Computed values

When ZrSe<sub>3</sub> (Cmcm, #63) (pressure: 4 GPa) is calculated with r2SCAN+D3(BJ) (remark: doubtful: the gap is so narrow that the bands may be crossed or inverted), the theoretical lowest direct band-gap energy E<sub>dir</sub> is 0.393 eV.

When U2RuC2 (I4/mmm) is calculated with r2SCAN meta-GGA (remark: doubtful), the G<sub>H</sub> is 41.99 GPa, the isotropic Young's modulus in the Voigt–Reuss–Hill (VRH) scheme is 116.9 GPa, the C<sub>11</sub> is 242.2 GPa, the C<sub>12</sub> is 186.3 GPa, the C<sub>13</sub> is 97.00 GPa and the C<sub>33</sub> is 378.5 GPa.

When CaAl<sub>2</sub>S<sub>4</sub> (I422, #97) is calculated with PBEsol+D3(BJ), the theoretical band-gap energy is 3.39 eV. Experimentally, CaAl2S4 (Fddd) has an optical gap of 4.83 eV (at 13 K, by optical absorption, on a single crystal).

When CsRhSe<sub>2</sub> (R-3m, #166) is calculated with r2SCAN meta-GGA, the average electron effective mass is 0.33 m0.

We ran r2SCAN+rVV10 on WMo<sub>3</sub>S<sub>6</sub>Se<sub>2</sub> (Imm2, #44) (pressure: 1 GPa) and found that its average volume per atom is 18.4 Å³ per atom.

When Hf<sub>2</sub>FeN (R3m, #160) is calculated with r2SCAN meta-GGA, the electronic DOS in a window of about ±0.2 eV centered on the Fermi energy is 0.408 states/eV per atom, the Fermi velocity averaged over the Fermi surface is 2.832 10⁵ m/s, the near-E<sub>F</sub> spin polarization is 22.48 % and the highest spin moment of any atom is 2.184 μ_B.

When Hf<sub>2</sub>CrMn (Fm-3m, #225) (-3% uniaxial deformation along [111]) is calculated with DFT-LDA, the average volume per atom is 15.0 Å³ per atom.

When Cs<sub>3</sub>H<sub>2</sub>F (P-3m1, #164) is calculated with GW (G0W0@PBEsol), the theoretical band-gap energy is 4.92 eV.

We ran HSE06 hybrid DFT on Sc<sub>8</sub>Te<sub>3</sub>Se<sub>9</sub> (C2, #5) and found that its shortest Te nearest-neighbour distance is 2.856 Å and its longest Te–X distance (X = first-shell neighbor) is 2.912 Å.

We ran r2SCAN meta-GGA on Ca<sub>3</sub>CrN<sub>3</sub> (Cmcm, #63) and found that its electronic DOS in a window of about ±0.4 eV centered on the Fermi energy is 0.206 states/eV per atom, its near-E<sub>F</sub> spin polarization is 59.64 % and its highest spin moment of any atom is 0.886 μ_B.

When Sn<sub>3</sub>Ge<sub>5</sub>Si<sub>6</sub> (Cm, #8) is calculated with r2SCAN meta-GGA, the enthalpy of formation is 0.10 eV per atom.

We ran r2SCAN+D4 on MgZnSe<sub>2</sub> (R3m, #160) and found that its theoretical lowest direct band-gap energy E<sub>dir</sub> is 2.239 eV.